Simulation summary

| Formula | Space group | Case | Theory | Remark | Result | experimental value |
|---|---|---|---|---|---|---|
| Ga5AlAs4Sb2 | Pmm2 | - | MACE-MPA-0 (machine-learned potential) | - | volume 25.5 Å³/atom | - |
| Ag$_{2}$CuS$_{4}$Sn | I-4, tetragonal | - | vdW-DF3-opt2 | - | volume 22.1 Å³/atom | - |
| As$_{3}$CdGeIn$_{2}$Sb | Cm, monoclinic | +0.75% uniaxial strain along [010] | SevenNet-l3i5 (machine-learned potential) | without LO-TO splitting | highest zone-center phonon frequency 220 cm-1 | - |
| Ge$_{2}$HgNiY | I-4m2, tetragonal | +0.75% biaxial strain in the (001) plane | PBEsol | - | lowest optical phonon at the zone centre (negative if imaginary) 14.72 cm⁻¹ | - |
| Mo$_{2}$Ni$_{6}$Ru$_{3}$W | C2/m, monoclinic | -2.4% biaxial strain in the (001) plane | r2SCAN | - | calculated band gap 0.00 eV | - |
| NbW2RuC4 | Cmm2, no. 35 | - | HSE12s+SOC | - | calculated band gap 0.00 eV | - |
| ordered Cd$_{0.5}$Zn$_{0.5}$S$_{0.75}$Se$_{0.25}$ | R3m, rhombohedral | - | r2SCAN | - | mean electron effective mass 0.16 m_e | - |
| Cd$_{2}$Ga$_{3}$SiY$_{6}$ | I4mm, tetragonal | - | PBEsol | - | formation energy -0.54 eV/atom | - |
| CuPt$_{4}$ | I4/mmm, tetragonal | - | r2SCAN | - | lowest optical phonon at the zone centre (negative if imaginary) 57.81 cm⁻¹ | - |
| Be2Sn2P3Sb | C2 | - | TASK | - | hole mass (harmonic mean over directions) 0.192 m_e | - |
| Al$_{2}$AsCuSe$_{2}$ | I-4m2, tetragonal | - | PET-OMAD-S (machine-learned potential) | - | bulk modulus 70 GPa | - |
| AlVO4 | Cmcm | - | PBEsol | - | static dielectric constant 9.3 | - |
| NiRh2 | I4/mmm | on the lattice of IrRh2 | r2SCAN | - | net magnetic moment 0.97 μB/atom | - |
| PtNi3 | R-3m | +1.5% shear strain between [1-100] and [0001] | HISS | doubtful: the cell isn't fully relaxed | net magnetic moment 0.83 μB/atom | unstrained Ni0.75Pt0.25 (alloy): saturation moment per atom 0.44 μB |
| gallium(III) arsenide | - | +2.4% uniaxial strain along [111] | SG4 | - | lowest optical phonon at the zone centre (negative if imaginary) 254.2 cm⁻¹ | - |
| HfMgPtRu | F-43m, cubic | - | PET-MAD-S 1.6 (machine-learned potential) | - | longitudinal speed of sound in a polycrystal 4.328 km/s; transverse speed of sound in a polycrystal 2.204 km/s; elastic Debye temperature 290.9 K | - |
| MgSe$_{6}$Ta$_{2}$ | Imm2, orthorhombic | - | LDA | doubtful: it includes the strain energy of another functional's geometry | formation energy -0.60 eV/atom | - |
| LaNSSr | R3m, rhombohedral | - | PBEsol | - | long-wavelength refractive index (mean over directions) 2.646 | - |
| magnesium fluorosilicate | Fm-3m, cubic | - | MS0 | - | formation energy -3.33 eV/atom | - |
| Ga$_{2}$GeNi$_{3}$ | P-3m1, trigonal | - | SevenNet-0 (machine-learned potential) | - | volume 12.5 Å³/atom | - |
| CoNb$_{2}$ | I4/mcm, tetragonal | - | HSE03 | - | lowest optical phonon at the zone centre (negative if imaginary) 131.8 cm⁻¹ | - |
| Au$_{2}$BaP$_{4}$ | Immm, orthorhombic | on the lattice of BaNi2P4 | rMS-RPBEl | - | density of states within about 0.2 eV of the Fermi level 0.291 states/eV per atom | - |
| Ruddlesden-Popper strontium orthotitanate | - | +2.4% shear strain between [110] and [001] | r2SCAN+D3(BJ)-ATM | - | static dielectric constant 53.4 | unstrained Sr2TiO4 (Ruddlesden-Popper n=1, I4/mmm): static permittivity 37.4 (ceramic, 300 K, dielectric measurement) |
| NiO$_{3}$Zr | R-3, rhombohedral | +0.5% biaxial strain in the (10-10) plane | r2SCAN | - | net magnetic moment 0.40 μB/atom | - |